With DFT (PBEsol), we obtain for CdHg2Zn2Se5 in Imm2, No. 44 a bulk modulus of 56 GPa.

With hybrid DFT (HSE06), we obtain for K5PS in P4/mmm, No. 123 a theoretical band gap of 1.25 eV.

Calculations on Li2MgCdAs2 in P-4m2, No. 115 with MACE-MPA-0 (machine-learned potential) (remark: without LO-TO splitting) yield a top optical phonon of 321 cm⁻¹.

Calculations on Ca4Mg in I4/m, No. 87 with DFT (PBEsol) yield an elastic constant C33 of 30.12 GPa, an elastic constant C44 of 17.62 GPa, a Poisson's ratio (Hill average) of 0.336, a longitudinal speed of sound in a polycrystal of 4.271 km/s, a transverse speed of sound in a polycrystal of 2.124 km/s and an elastic Debye temperature of 213.4 K.

Calculations on K2PdSe2 in Cmc21, No. 36 with DFT (PBEsol) yield an energy of formation of -0.88 eV per atom.

With DD-r2SCANH, we obtain for Ge3Se4O2 in P1, No. 1 ((010) in-plane biaxial strain of -1.2%) a theoretical band gap of 2.57 eV.

With DFT (r2SCAN), we obtain for Ba2SrNAs in P4/mmm, No. 123 an energy of formation of -0.97 eV per atom.

Calculations on FeNi2Ag in R-3m, No. 166 with r2SCAN-L yield a net moment of 1.02 μB per atom.

With rVV10, we obtain for Pt5Se6Te4 in P3m1, No. 156 (uniaxial [11-20] strain of +2.25%) (remark: without LO-TO splitting) a top optical phonon of 189 cm⁻¹.

With DFT (PBEsol), we obtain for Ba2SiS4 in P21/m a mean electron mass of 0.90 electron masses.

With PET-OMat-S (machine-learned potential), we obtain for Ta5Cr in C2/m, No. 12 (uniaxial [001] strain of +2%) a lowest optical phonon at the zone centre (negative if imaginary) of 88.53 cm⁻¹.

With HSE06+BSE, we obtain for LaTeO3F in P-1, No. 2 (uniaxial [100] strain of +0.5%) (remark: doubtful) a binding energy of the lowest direct exciton of 1.252 eV, an energy of the lowest bright exciton of 3.864 eV and a refractive index at 589 nm with excitons of 1.906.

Calculations on CrB-type NiB with DFT (r2SCAN) yield a density of states within about 0.2 eV of the Fermi level of 0.266 states/eV per atom, a mean Fermi velocity of 5.114 10⁵ m/s, a shear modulus (Hill average) of 121.0 GPa, a Young's modulus (Hill average) of 316.8 GPa, a Poisson's ratio (Hill average) of 0.309 and a longitudinal speed of sound in a polycrystal of 7.740 km/s.

With r2SCAN+D3(BJ)-ATM, we obtain for Ba2LaRuO6 in P-1, No. 2 (remark: not the ground state) a largest spin moment on one atom of 1.816 μB. Experimentally, it has an ordered moment of 1.96 μB (powder, for Ru, neutron diffraction).

Calculations on GaAl2As3 in P31m with DFT (r2SCAN) yield a density of 4.221 g/cm³, a mean distance to the nearest neighbour of 2.455 Å, a lattice constant a of 6.932 Å, a lattice constant c of 6.590 Å and a mean distance from the As site to its 4 nearest neighbours of 2.458 Å.

Calculations on In2GaAlP4 in Pmm2, No. 25 with DFT (LDA) yield an energy of formation of -0.35 eV per atom.

With DFT (PBEsol), we obtain for CaMg5P4 in P-3m1 a volume of 20.2 Å³ per atom.

With PET-OMat-S (machine-learned potential), we obtain for Pd2B in Pnnm, No. 58 (+2% strain along [001], no Poisson relaxation) an energy relative to the unstrained cell of 3.924 meV/atom and a uniaxial stress, positive in tension of 4.738 GPa.

Calculations on KRbMg3GeP4 in P2, No. 3 (uniaxial [001] strain of +2.4%) with hybrid DFT (HSE06) yield a longest distance from P to its first shell of neighbours of 2.676 Å and a mean transverse strain of -0.607 %.

With DFT (PBEsol), we obtain for tetragonal BaWO4 ((001) in-plane biaxial strain of +2%) a theoretical smallest direct gap of 4.702 eV.

With DD-r2SCANH, we obtain for Na5PS in P4/mmm, No. 123 a theoretical smallest direct gap of 2.118 eV.

Calculations on In4Sn4BiSb3 in P-43m with r2SCAN+rVV10+SOC yield a theoretical band gap of 0.00 eV.

Calculations on Zn3PtGa4 in P4/mmm, No. 123 with PET-OMat-S (machine-learned potential) yield a lowest optical phonon at the zone centre (negative if imaginary) of -29.66 cm⁻¹.

With SevenNet-l3i5 (machine-learned potential), we obtain for Sc3GaO in Pmmm, No. 47 an elastic Debye temperature of 347.4 K.